DFT results

We ran DFT (PBEsol) on Pb2Sn2MgS5 [R3m] (at 4 GPa) and found that its D(E) averaged from about 0.2 eV below to about 0.2 eV above E$_{F}$ is 0.042 states/eV per atom.

When tetragonal Co1 Pt2 Sc3 [P4/mmm, tetragonal] is calculated with DFT (PBEsol), the V/N is 16.5 Å³ per atom.

We ran DFT-LDA on monoclinic C$_{4}$H$_{4}$I$_{2}$HgN$_{2}$ [C2/c, monoclinic] (remark: doubtful: it includes the strain energy of another functional's geometry) and found that its heat of formation is -0.16 eV atom⁻¹.

We ran LAK on tetragonal As1 Ba2 Cs2 P1 [P4mm, tetragonal] and found that its heat of formation is -0.85 eV atom⁻¹.

We ran SevenNet-0+D3(BJ) (machine-learned potential) on monoclinic C$_{2}$H$_{9}$N$_{4}$O$_{4}$Bi [Cc, monoclinic] and found that its wavenumber of the lowest-lying optical phonon at the Brillouin zone centre (negative if imaginary) is 23.50 cm⁻¹.

When hexagonal nickel diselenide [P6$_{3}$/mmc, hexagonal] is calculated with optB86b-vdW (remark: doubtful: it includes the strain energy of another functional's geometry), the heat of formation is -0.13 eV atom⁻¹. As measured, NiSe2 (Pa-3) has a formation enthalpy of -108.78 kJ/mol.

When orthorhombic Co1 Fe1 Mn2 [Amm2, orthorhombic] (-1% equibiaxial strain in (001)) is calculated with DFT (r2SCAN), the V/N is 10.1 Å³ per atom.

When orthorhombic Al1 Ir4 Pt8 Ta1 Ti2 [Fmm2, orthorhombic] is calculated with MACE-MPA-0 (machine-learned potential) (remark: without LO-TO splitting), the highest phonon wavenumber at q = 0 (without LO–TO splitting) is 258 cm⁻¹.

We ran HSE06@PBE on orthorhombic Ge2 O8 Si1 Sn1 [Cmmm, orthorhombic] (+0.8% strain applied along the [010] axis) and found that its computed direct gap E$_{g}$,dir is 3.731 eV.

We ran rev-vdW-DF2 on trigonal Mo2 Nb1 O8 [P$\bar{3}$m1, trigonal] and found that its computed VBM–CBM gap is 0.00 eV.

We ran PET-OMat-S (machine-learned potential) on Nb3MoAl2C2 [P3m1] and found that its C$_{44}$ is 120.0 GPa, its Poisson's ratio (Voigt–Reuss–Hill average) is 0.248, its speed of sound (longitudinal, polycrystalline) is 6.812 km s⁻¹, its shear sound speed (polycrystalline) is 3.944 km s⁻¹ and its Debye temperature from elastic constants is 534.7 K.

When monoclinic Ga6 In1 P4 Sb3 [Cm, monoclinic] (+1.5% strain applied along the [010] axis) is calculated with DFT (r2SCAN), the length of lattice vector a is 13.64 Å, the length of lattice vector b is 4.152 Å, the unit cell dimension c is 12.18 Å, the calculated density is 4.942 g/cc, the mean nearest-neighbor separation is 2.438 Å and the minimum first-shell coordination distance d$_{min}$ of P is 2.352 Å.

When orthorhombic cobalt metagermanate [Cmcm, orthorhombic] is calculated with DFT (r2SCAN) (remark: not the ground state), the maximum local spin moment is 2.673 μ_B. When CoGeO3 (C2/c) is measured, the ordered moment is 4.39 μB (single crystal, for Co, 3 K, single-crystal neutron diffraction).

We ran DFT (r2SCAN) on orthorhombic P3 S1 Sc4 [Cmmm, orthorhombic] (-0.8% equibiaxial strain in (100)) and found that its length of lattice vector a is 7.525 Å, its length of lattice vector b is 10.50 Å, its unit cell dimension c is 3.710 Å, its calculated density is 3.455 g/cc, its mean nearest-neighbor separation is 2.617 Å and its minimum first-shell coordination distance d$_{min}$ of Sc is 2.605 Å.

When trigonal Cd1 Ge1 O6 Te1 [P312, trigonal] is calculated with DFT (PBEsol), the effective mass of electrons is 0.25 m0.

When monoclinic Al2 Au6 Cu1 [C2/m, monoclinic] (+2.4% equibiaxial strain in (001)) is calculated with EAM (force field), the V/N is 17.0 Å³ per atom.

When rhombohedral Al2 C2 Mo5 N1 [R$\bar{3}$m, rhombohedral] (15 GPa) is calculated with DFT (r2SCAN), the D(E) averaged from about 0.2 eV below to about 0.2 eV above E$_{F}$ is 0.832 states/eV per atom.

When rhombohedral Mg1 Pb3 S2 Se2 [R$\bar{3}$m, rhombohedral] is calculated with SevenNet-l3i5 (machine-learned potential), the heat of formation is -0.71 eV atom⁻¹.

We ran PBE0 on monoclinic Ge4 S1 Se3 [Pm, monoclinic] (-2% strain applied along the [010] axis) and found that its computed direct gap E$_{g}$,dir is 2.158 eV.

When monoclinic In7 Pt4 Rh2 Sn1 [Pm, monoclinic] (+1.6% strain applied along the [100] axis) is calculated with DFT (r2SCAN), the computed VBM–CBM gap is 0.00 eV.

When monoclinic Al5 As2 P3 [C2, monoclinic] is calculated with DFT (PBEsol), the low-frequency dielectric constant is 10.9.

When trigonal Ag2 Cu3 Pd1 Sn6 [P3m1, trigonal] is calculated with hybrid DFT (HSE06), the D(E) averaged from about 0.4 eV below to about 0.4 eV above E$_{F}$ is 0.298 states/eV per atom.

We ran hybrid DFT (HSE06) on SrAg2GeS2Se2 [P1] (-1% biaxial strain in the (010) plane) and found that its V/N is 24.4 Å³ per atom.

We ran rev-vdW-DF2 on orthorhombic Mo3 Se6 Te2 Ti1 [Imm2, orthorhombic] and found that its D(E) averaged from about 0.4 eV below to about 0.4 eV above E$_{F}$ is 0.490 states/eV per atom.